r²SCAN run on Nb3Ge5 (P31, no. 144) finished: average volume per atom = 16.4 Å³ per atom
r²SCAN run on ZnAl2Se4 (Imma) finished: average volume per atom = 20.7 Å³ per atom; vs measured: ZnAl2Se4 (I-4): volume = 23.58 Å³/atom (diffraction)